r2SCAN+U predicts that Dy3CrO6 (R-3) has an atomic volume of 13 Å^3/atom.
Experimentally, Sb2Te2Se (R-3m) has a volume of 30.32 Å³/atom (302 K, diffraction). rev-vdW-DF2 predicts that tetradymite-type Sb2Te2Se (R-3m) has an atomic volume of 31 Å^3/atom.